Computed values

Q: What does r2SCAN+rVV10 give for ThCu4Al8 (I4/mmm)?
A: The shear modulus G is 63 GPa and the Young's modulus is 160 GPa.

Q: What does r2SCAN+rVV10 give for Cd2GeTe4 (I-4)?
A: The shear modulus G is 16 GPa and the Young's modulus is 41 GPa.

Task: estimate the r2SCAN+rVV10 result for Tl2BeCl4 (P21/m).
Answer: shear modulus G 7 GPa and Young's modulus 20 GPa

Q: What does r2SCAN+rVV10 give for In2GeSe (I41/amd)?
A: The shear modulus G is 28 GPa and the Young's modulus is 72 GPa.

Task: estimate the PBEsol result for AgMg2InTe4 (I-42m).
Answer: shear modulus G 13 GPa and Young's modulus 34 GPa

Experiment gives TaS3 (orthorhombic, C2221) a Young's modulus of 350 GPa (298 K, along chain axis, vibrating reed).
Q: What does r2SCAN+rVV10 give for m-TaS3?
A: The shear modulus G is 32 GPa and the Young's modulus is 79 GPa.

Task: estimate the r2SCAN+rVV10 result for PdIn7As8S32 (C2).
Answer: shear modulus G 12 GPa and Young's modulus 30 GPa

Q: What does r2SCAN give for YNi3P2 (Pmmn)?
A: The shear modulus G is 83 GPa and the Young's modulus is 214 GPa.

Q: What does r2SCAN+rVV10 give for ZnGaAsS (R3m)?
A: The shear modulus G is 42 GPa and the Young's modulus is 106 GPa.

Task: estimate the r2SCAN result for L12 Cu3Ag.
Answer: shear modulus G 47 GPa and Young's modulus 128 GPa

Task: estimate the r2SCAN+rVV10 result for HfSiTe (P4/nmm).
Answer: shear modulus G 43 GPa and Young's modulus 103 GPa

Task: estimate the r2SCAN result for Ba5Sb2O2 (Cc).
Answer: shear modulus G 15 GPa and Young's modulus 39 GPa

Task: estimate the r2SCAN result for HfTa3C2 (P-3m1).
Answer: shear modulus G 94 GPa and Young's modulus 249 GPa

Q: What does r2SCAN+rVV10 give for NdRh3B2 (P6/mmm)?
A: The shear modulus G is 98 GPa and the Young's modulus is 256 GPa.

Task: estimate the r2SCAN+rVV10 result for InPb2Sb (I-42d).
Answer: shear modulus G 11 GPa and Young's modulus 30 GPa

Task: estimate the r2SCAN+U result for FeAlTiO5 (C2/m).
Answer: shear modulus G 82 GPa and Young's modulus 214 GPa

Q: What does r2SCAN+rVV10 give for LiLaAgTe4 (P4/nmm)?
A: The shear modulus G is 10 GPa and the Young's modulus is 27 GPa.

Task: estimate the r2SCAN+rVV10 result for Rh4SnSb3 (Pm).
Answer: shear modulus G 66 GPa and Young's modulus 172 GPa

Q: What does r2SCAN give for pyrochlore Lu2Sn2O7?
A: The shear modulus G is 105 GPa and the Young's modulus is 267 GPa.

Task: estimate the r2SCAN result for MgCu3 (P6_3/mmc).
Answer: shear modulus G 44 GPa and Young's modulus 116 GPa

Q: What does r2SCAN+rVV10 give for HgIn (R-3m)?
A: The shear modulus G is 8 GPa and the Young's modulus is 23 GPa.

Q: What does r2SCAN give for V6GaBi (Pm-3)?
A: The shear modulus G is 73 GPa and the Young's modulus is 181 GPa.

Experimentally, Cu2MnAl (Fm-3m) has a shear modulus of 50.9 GPa (300 K, Hill average of the elastic constants measured by Michelutti et al.) and a Young's modulus of 132.2 GPa (300 K, Hill average of the elastic constants measured by Michelutti et al.).
Q: What does r2SCAN give for Cu2MnAl Heusler alloy (Fm-3m)?
A: The shear modulus G is 54 GPa and the Young's modulus is 142 GPa.

Task: estimate the r2SCAN result for Mn3Fe (P1).
Answer: shear modulus G 57 GPa and Young's modulus 137 GPa